Computed values

We ran vdW-DF2 on alpha-PbAlO(BO3) and found that its formation energy is -2.60 eV per atom. We ran optB88-vdW on monoclinic zirconium oxide and found that its second-order elastic constant C33 is 224 GPa, its second-order elastic constant C44 is 83.3 GPa and its second-order elastic constant C66 is 125 GPa. When Sr2SnS3F2 (orthorhombic) is measured, the band gap is 3.06 eV. When Sr2SnS3F2 [Pnma, No. 62] is calculated with r2SCANh, the calculated VBM–CBM gap is 3.23 eV. When fcc strontium is calculated with r²SCAN, the magnetization M is 0.20 Bohr magnetons per atom. When Ti2GeC MAX phase [P63/mmc] is calculated with LAK, the volume per atom is 13.6 A^3/atom. We ran RPBE on LiAl(PO4)(OH) [P-1] and found that its static dielectric constant κ is 7.9. In experiments on CsGdCdSe3 (Cmcm), the band gap is 2.54 eV (single crystal, (001) face). When CsGdCdSe3 [Cmcm] is calculated with B3LYP, the calculated VBM–CBM gap is 3.29 eV. In experiments on CaTa2O6 (Pnma), the volume is 12.41 Å³/atom (diffraction). When calcium metatantalate [Pnma, No. 62] is calculated with HSE, the volume per atom is 12.4 A^3/atom. When GaP (F-43m) is measured, the bulk modulus is 89.3 GPa. We ran AM05 on zinc-blende gallium(III) phosphide [F-43m, No. 216] and found that its bulk modulus K is 82 GPa. Experiment gives LaCuOSe (P4/nmm) a band gap of 2.82 eV. We ran r2SCAN+D3 on LaCuOSe [P4/nmm] and found that its calculated VBM–CBM gap is 1.82 eV. Experiment gives CdGeAs2 (I-42d) a Debye temperature of 240.9 K (chalcopyrite, calorimetric, extrapolated to 0 K). When chalcopyrite CdGeAs2 [I-42d] is calculated with B3LYP, the Debye temperature is 266 K. In the lab, PtSe2 (P-3m1) shows a volume of 20.18 Å³/atom (diffraction). We ran revPBE on platinum(IV) selenide [P-3m1, No. 164] (remark: it relaxed far from the starting structure) and found that its volume per atom is 35.8 A^3/atom. In experiments on ZrV2 (Fd-3m), the Debye temperature is 219 K (Laves phase, calorimetric). When C15 ZrV2 [Fd-3m] is calculated with rVV10, the speed of sound for longitudinal waves is 4.89 km/s, the transverse sound velocity is 1.18 km/s and the Debye temperature is 156 K. We ran r2SCANh on MnPd [Pm-3m, No. 221] (remark: in its own antiferromagnetic order) and found that its magnetization M is 0.00 Bohr magnetons per atom. When Bi2O2Se (I4/mmm) is measured, a = 3.891, c = 12.213 Å (diffraction). We ran r²SCAN on bismuth oxyselenide [I4/mmm, No. 139] and found that its lattice parameter a is 3.895 Å and its unit-cell parameter c is 12.293 Å. Measurements on BaHgS2 (Pmc21) find a volume of 27.86 Å³/atom (296 K, diffraction). When BaHgS2 [Pmc21] is calculated with revPBE, the volume per atom is 30.1 A^3/atom. In experiments on Rb2CuCl4 (Cmce), the volume is 28.70 Å³/atom (diffraction). We ran rev-vdW-DF2 on rubidium tetrachlorocuprate(II) [Cmce, No. 64] and found that its volume per atom is 27.8 A^3/atom. Experiment gives CoCr2O4 (Fd-3m) a formation enthalpy of -1432.2 kJ/mol (spinel, 298 K). We ran HSE06+D3 on spinel cobalt(II) chromite [Fd-3m, No. 227] (remark: D3 may have made this false) and found that its formation energy is -2.21 eV per atom. Measurements on Ni3S2 (R32) find a = 5.73 Å (α (low temperature, hR5)). We ran DFT-LDA on Ni3S2 [R32] and found that its lattice parameter a is 5.581 Å and its unit-cell parameter c is 6.931 Å. When In4(P2S6)3 [P2_1/c, No. 14] is calculated with PBE+D3, the lattice parameter a is 6.771 Å, the unit-cell edge length b is 10.520 Å, the unit-cell parameter c is 18.195 Å and the ∠(a, c) is 107.46 deg. We ran PET-OMATPES (a learned potential that was trained on r2SCAN), at its own relaxed structure and not DFT's on lutetium monosilicide [Cmcm, No. 63] and found that its formation energy is -0.84 eV per atom. When La2Hf2O7 (Fd-3m) is measured, the highest zone-centre phonon is 755 cm⁻¹ (pyrochlore, powder, highest Raman-active mode, F2g, Raman spectroscopy). We ran rev-vdW-DF2 on pyrochlore lanthanum hafnium oxide [Fd-3m, No. 227] (remark: without LO-TO splitting) and found that its highest phonon wavenumber at q = 0 (without LO–TO splitting) is 749 cm-1. When Hg3Se2Br2 [C2/m, No. 12] is calculated with r2SCAN+rVV10, the formation energy is -0.44 eV per atom. We ran PBE+D3 on V6O13 [C2/m] and found that its magnetization M is 0.21 Bohr magnetons per atom.